Co2In (space group P63/mmc)
functional: DFT (PBEsol)
formation energy: 0.30 eV/atom

In2HfBr5I (space group I4mm)
functional: hybrid DFT (HSE06)
computed Eg: 3.16 eV

Cu3NbS3Se (space group R3m)
functional: PET-OMat-S (machine-learned potential)
VRH shear modulus G: 24.49 GPa
E_Hill: 60.67 GPa
c11: 68.49 GPa
c12: 19.31 GPa
c13: 27.07 GPa
c33: 64.64 GPa

Mg2MnSe3 (space group Imm2)
functional: PET-OMat-S (machine-learned potential)
formation energy: -0.97 eV/atom

AuCu5 (space group Pmmn, no. 59), uniaxially strained by +1.5% along [001]
functional: DFT (r2SCAN)
maximum first-shell bond length around gold: 2.687 Å
mean transverse strain ε_trans: -0.532 %

Pb2TeSe (space group Ima2, no. 46), constrained to the In2TeSe lattice
functional: TM
density of states within about 0.4 eV of the Fermi energy: 0.331 states/eV per atom

ScAl2SiNO (space group R-3m, no. 166)
functional: MACE-MPA-0 (machine-learned potential)
remark: doubtful: it relaxed to a cell whose proportions differ from the given one's by over 8%
lowest zone-centre optic mode frequency (negative when imaginary): 73.37 cm⁻¹

CuBSSe (space group Cc, no. 9), (100) in-plane biaxial strain of +1.6%, no out-of-plane cell relaxation
functional: hybrid DFT (HSE06)
strong-absorption onset (α = 10 μm⁻¹): 3.820 eV
reflectivity R(λ = 589 nm): 21.73 %
RI at 589 nm: 2.747
imaginary refractive index (589 nm): 0.000
RI at 193 nm: 2.267
imaginary refractive index (193 nm): 1.710

Nb2Sn3S10 (space group C2/m, no. 12)
functional: r2SCAN+D3(BJ)
mean atomic volume: 22.4 Å3/atom

Sn3P2Se6 (space group P-3, no. 147)
functional: PET-MAD-S 1.6 (machine-learned potential)
incompressibility: 34 GPa

MnAlB (space group C2/m, no. 12), (001) in-plane biaxial strain of +3.6%, no out-of-plane cell relaxation
functional: AM05
computed Eg: 0.00 eV

C3H9ClSi (space group P21/m), +1% biaxial strain in the (100) plane
functional: rVV10
mean atomic volume: 10.8 Å3/atom
measured: unstrained C3H9ClSi (P21/m): volume 11.72 Å³/atom (157 K, diffraction)

In4AlN4As (space group R3m, no. 160)
functional: MACE-MPA-0 (machine-learned potential)
lowest zone-centre optic mode frequency (negative when imaginary): 30.71 cm⁻¹

AgAuAl2O4 (space group C2, no. 5)
functional: DD-PBE0
computed lowest direct band-gap energy E_dir: 3.933 eV

Tl3GaAlSb5 (space group Imm2), +1.6% biaxial strain in the (010) plane, other dimensions held
functional: OFR2
density of states within about 0.2 eV of the Fermi energy: 0.072 states/eV per atom

TaNbInC (space group P-3m1, no. 164)
functional: DFT (LDA)
density of states within about 0.2 eV of the Fermi energy: 0.437 states/eV per atom

Sc3Mn2PtGe3 (space group Amm2, no. 38), AFM, alternating (010) planes
functional: DFT (r2SCAN)
mean atomic volume: 17.3 Å3/atom

Mo5Ru (space group C2/m, no. 12)
functional: r2SCAN+rVV10
remark: doubtful: it includes the strain energy of another functional's geometry
formation energy: 0.27 eV/atom

Ta2MoS5Se (space group Cm, no. 8), +1.5% [100]/[010] shear strain
functional: rVV10
density of states within about 0.2 eV of the Fermi energy: 0.654 states/eV per atom
elastic strain energy: 0.882 meV atom⁻¹
shearing stress (τ): 0.950 GPa

NiRu3Co2 (space group Amm2)
functional: DFT (r2SCAN)
computed Eg: 0.00 eV

SrHfGe2O6 (space group F-43m, no. 216)
functional: DFT (PBEsol)
lowest zone-centre optic mode frequency (negative when imaginary): -193.6 cm⁻¹
⟨ε∞⟩: 6.133
long-wavelength index of refraction (isotropic average): 2.477
Δn (ne − no): 0.000

Co3Rh5 (space group P4/mmm)
functional: PET-OMat-S (machine-learned potential)
mean atomic volume: 12.9 Å3/atom

Y2TiIrSi2 (space group P-4m2, no. 115)
functional: DFT (r2SCAN)
computed Eg: 0.00 eV

Mn3NbZn8 (space group P3m1, no. 156), pressurized to 15 GPa
functional: DFT (r2SCAN)
length of lattice vector a: 4.800 Å
cell length c: 7.798 Å
density ρ: 8.335 g cm⁻³
mean distance to the closest neighbouring atom: 2.489 Å
min. Mn–1NN distance: 2.740 Å
maximum first-shell bond length around manganese: 2.984 Å

Zn5Ir6Al (space group Immm, no. 71)
functional: DFT (PBEsol)
mean atomic volume: 13.4 Å3/atom

Zr2Cu3AgSn4 (space group C222, no. 21)
functional: revTPSS
density of states within about 0.2 eV of the Fermi energy: 0.428 states/eV per atom

EuNiGa6 (space group P4/mmm)
functional: DFT (PBEsol)
density of states within about 0.2 eV of the Fermi energy: 0.424 states/eV per atom
VRH shear modulus G: 42.30 GPa
E_Hill: 108.4 GPa
c11: 144.8 GPa
c12: 38.62 GPa
c13: 58.78 GPa

C10H8Br2Fe (space group P21, no. 4), pressurized to 1 GPa
functional: PET-OMat-S+D3(BJ) (machine-learned potential)
mean atomic volume: 10.5 Å3/atom
measured: C10H8Br2Fe (P21) at ambient pressure: volume 11.53 Å³/atom (100 K, diffraction)

C2H8ClNOGe (space group P-1), at 4.5 GPa
functional: r2SCAN+rVV10
mean atomic volume: 8.6 Å3/atom

Mn2IrIn (space group F-43m, no. 216)
functional: DFT (PBEsol)
total magnetic moment per atom: 0.22 μB/atom

hexagonal Mg3BN3
functional: PET-OMat-S (machine-learned potential)
mean atomic volume: 12.7 Å3/atom
measured: volume 12.46 Å³/atom (diffraction)

RbLiPtF6 (space group P-31c)
functional: DFT (r2SCAN)
energy relative to the P312 ordering: 0.033 meV atom⁻¹